Computed values

With DFT (PBE), we obtain for CuBe2GaS4 (space group Pmn21) a total magnetic moment per atom of 0.00 μB per atom. Calculations on Rb2LiVSe4 (space group Fddd) with DFT (PBE) yield an E_form of -1.08 eV atom⁻¹. Calculations on Ba2Cu2MnO2Se2 (space group I4/mmm) with DFT (r2SCAN) yield an E_form of -1.66 eV atom⁻¹. With DFT (r2SCAN), we obtain for PdZrF6 (space group R-3) a maximum local moment m_max of 1.47 μ_B, a Js of 0.00 T and an energy gain of the FM state over the most stable alternative spin configuration of -6 meV per magnetic atom. With DFT (r2SCAN), we obtain for Sr2Ca2Ag (space group I4/mmm) an E_form of -0.09 eV atom⁻¹. Calculations on Rb4SnO3 (space group P-1) with DFT (PBE) yield a theoretical Eg (direct) of 1.95 eV. Calculations on Li3MnScO3F2 (space group P3m1) with r2SCAN+U yield an energy gain ΔE of the lowest spin order identified, collinear or noncollinear, vs. the candidate's own order of 19.2 meV per magnetic atom, a noncollinear stabilization energy with the crystal structure held fixed of 27.9 meV per magnetic atom, an angle between the closest noncollinear magnetic moments of 120 degrees, an energy lowering from the most stable collinear to a non-collinear spin structure of 19.2 meV per magnetic atom, an E(lowest coplanar or collinear) − E(noncoplanar) of 0.0 meV per magnetic atom and an energy of the FM state above the lowest magnetic order (collinear or noncollinear) of 227 meV per magnetic atom. Calculations on TlBiP2S6 (space group P21) with hybrid DFT (HSE06) yield a theoretical band gap of 2.66 eV. As measured, it has a band gap of 1.81 eV (optical).